DFT results

rhombohedral BaCP₂ in R3̄m
functional: HSE06@PBE
computed band gap: 1.26 eV

rhombohedral AlBiO₃
functional: PBE0
computed band gap: 4.80 eV

monoclinic ZrHf₂SSe₅ in Cm
functional: HSE03
computed band gap: 1.01 eV

In3P2As in Imm2, (010) surface, 6.3 Å film
functional: HSE06@PBE
computed band gap: 1.04 eV

trigonal ZnCdSe₂ in P3m1
functional: PBEsol
computed band gap: 0.51 eV
expt.: ZnCdSe2 (alloy, F-43m): band gap = 2.1 eV (experimental value quoted from Adachi's 2009 compilation)

trigonal Ga₃As₂Sb in P3m1, (112̄0) facet, 8.3 Å thick layer
functional: PBEsol
computed band gap: 0.79 eV

TiO2 in P42/nmc
functional: PBE
computed band gap: 2.47 eV
expt.: TiO2 (phase not stated): band gap = 3.03 eV (300 K)

m-ZrO₂, (001) facet, 5.2 Å thick layer
functional: LDA
computed band gap: 3.91 eV
expt.: bulk ZrO2 (P21/c): band gap = 5.5 eV

monoclinic Ni₃PtPd₂Ge₂Si in Pm
functional: r²SCAN
computed band gap: 0.00 eV

orthorhombic WNb in Cmmm
functional: PBEsol
computed band gap: 0.00 eV

orthorhombic Ga₃P₂As in Cmc2₁
functional: HSE06@PBE
computed band gap: 1.86 eV

ferroelectric TaLiO₃ in R3c, (112̄0) facet, 7.7 Å thick layer
functional: PBE0@PBE
computed band gap: 5.67 eV
expt.: bulk TaLiO3 (R3c): band gap = 4.7 eV